{"formula": "double perovskite AlO6Sr2Ta", "xc": "HSE", "calculated band gap [eV]": 5.23}
{"formula": "MgRuSn4", "sg": "I4/mcm", "xc": "r²SCAN", "calculated band gap [eV]": 0.00}
{"formula": "Ag2In2SeTe3", "sg": "C2", "xc": "HSE", "calculated band gap [eV]": 0.94}
{"formula": "scheelite-type CrO4Y", "xc": "r2SCAN+U", "calculated band gap [eV]": 0.51}
{"formula": "Hf3O12Y4", "sg": "P-1", "xc": "DD-RSH-CAM with spin-orbit coupling", "calculated band gap [eV]": 7.51}
{"formula": "AgGaS4Zn2", "sg": "I-42m", "xc": "HSE", "calculated band gap [eV]": 2.77}
{"formula": "CuHo2S", "sg": "Cmcm", "xc": "HSE", "remark": "4f levels left out", "calculated band gap [eV]": 0.00}
{"formula": "CdMg2Se4Zn", "sg": "I-4", "xc": "HSE", "calculated band gap [eV]": 2.74}
{"formula": "Fe3Sn7", "sg": "Im-3m", "xc": "r²SCAN", "calculated band gap [eV]": 0.00}
{"formula": "LiNb2O5", "sg": "Cmcm", "xc": "HSE", "calculated band gap [eV]": 0.63}
{"formula": "Sm2MnRhO6", "sg": "P21/c", "xc": "HSE", "remark": "4f levels left out", "calculated band gap [eV]": 2.07}
{"formula": "AsLaO3", "sg": "P21/m", "xc": "evGW0", "calculated band gap [eV]": 5.28}
{"formula": "Co4Zn", "sg": "I4/m", "xc": "r²SCAN", "calculated band gap [eV]": 0.00}
{"formula": "ilmenite-type O3TiZn", "sg": "R-3", "xc": "HSE", "calculated band gap [eV]": 4.76, "lab value": "band gap 3.06 eV"}
{"formula": "farringtonite Mg3O8P2", "sg": "P21/c", "xc": "HSE", "calculated band gap [eV]": 7.09}
{"formula": "orthorhombic O4SiSr2", "xc": "HSE", "calculated band gap [eV]": 6.24}
{"formula": "Ag2Cl2I", "sg": "Immm", "xc": "HSE06+D3", "calculated band gap [eV]": 0.00}
{"formula": "CuLaOS", "sg": "P4/nmm", "xc": "HSE", "calculated band gap [eV]": 2.99, "lab value": "optical gap 3.14 eV (tetragonal, direct)"}
{"formula": "Cu2Ga2SSe3", "sg": "C2", "xc": "HSE", "calculated band gap [eV]": 1.60, "lab value": "CuGaS0.5Se1.5 (alloy, I-42d): band gap 1.87 eV (experimental value quoted from Samanta)"}
{"formula": "Al2N3Ti5", "sg": "R-3m", "xc": "r²SCAN", "calculated band gap [eV]": 0.00}
{"formula": "ordered Mg0.125Cd0.875O", "sg": "P3m1", "xc": "DD-r2SCANH with spin-orbit coupling", "calculated band gap [eV]": 1.77}
{"formula": "C3Lu2N6", "sg": "R32", "xc": "DD-RSH-CAM with spin-orbit coupling", "calculated band gap [eV]": 6.31}
{"formula": "Cr4SnS8", "sg": "F-43m", "xc": "r²SCAN", "calculated band gap [eV]": 0.35}
{"formula": "In2MoO6", "sg": "P42/mnm", "xc": "DD-r2SCANH with spin-orbit coupling", "calculated band gap [eV]": 2.75}